Simulation summary

DFT-PBEsol gives Sc4La4SeS (C2/m) (fixed La4Al4SeS cell) (remark: without LO-TO splitting) a highest zone-center phonon frequency of 355 cm-1. DFT-r2SCAN gives Li2CdGeS3Se (Cm) a mean electron effective mass of 0.25 m_e. DFT-r2SCAN predicts that NbTa2W3 (P-3m1) has a volume of 16.8 Å³/atom. DFT-HSE06 predicts that high-pressure δ-V2O5 (+4.5% equibiaxial strain in (010), other strain components zero) has a calculated band gap of 2.60 eV. Experiment gives unstrained V2O5 (orthorhombic Pmmn) an optical gap of 2.08 eV (powder, 300 K, UV-vis diffuse reflectance). Hartree-Fock gives Sn4Cs4BrCl11 (Pm) (remark: doubtful: the cell and its end members may not have kept one structure) an energy of mixing from CsSnBr3 and CsSnCl3 in the Pnma structure of -1.091 meV/atom. DFT-PBEsol gives Ta2Si3C4Ge (R3m) (at 6 GPa) a density of states within about 0.2 eV of the Fermi level of 0.300 states/eV per atom. DFT-HSE06 gives GaMn2C MAX phase (P6_3/mmc) a density of states within about 0.2 eV of the Fermi level of 0.275 states/eV per atom, a spin polarisation near the Fermi level of 8.48 %, a shear modulus (Hill average) of 90.79 GPa, a Young's modulus (Hill average) of 201.6 GPa, an elastic constant C11 of 211.4 GPa and an elastic constant C12 of 26.34 GPa. SevenNet-l3i5 (machine-learned potential) gives NiCoSi2 (P4mm) a volume of 11.5 Å³/atom. DFT-PBEsol gives BaGeTe2 (R-3m) a mean electron effective mass of 0.19 m_e. HSE06+D3(BJ) predicts that Hf2ZrSSe5 (P3m1) has an elastic constant C13 of 11.77 GPa, an elastic constant C33 of 58.89 GPa, an elastic constant C44 of 18.34 GPa and a Poisson's ratio (Hill average) of 0.203. PET-OMat-S (machine-learned potential) gives β1-AlCu3 (uniaxially strained by +1.5% along [111]) a volume of 12.5 Å³/atom. DFT-HSE06 gives SnHf2N MAX phase (P6_3/mmc) a calculated band gap of 0.00 eV. DFT-r2SCAN predicts that InAg4La (Cmmm) has a density of 8.644 g/cm³, a mean distance to the nearest neighbour of 2.909 Å, a lattice constant a of 5.644 Å, a lattice constant b of 9.873 Å, a lattice constant c of 4.724 Å and a mean distance from the Ag site to its first shell of neighbours of 2.963 Å. DFT-r2SCAN predicts that V2MgO6 (C2/m) (uniaxially strained by -2.4% along [100]) (remark: doubtful: a label or description may not fit the structure that was computed) has a lowest optical phonon at the zone centre (negative if imaginary) of 115.0 cm⁻¹ and a mean electronic relative permittivity of 3.960. RS-DDH predicts that AgScS2 (P-42_1m) has a calculated smallest direct gap of 1.525 eV. DFT-PBEsol gives Zr4Ta4AgAu3 (I4mm) a formation energy of -0.28 eV/atom.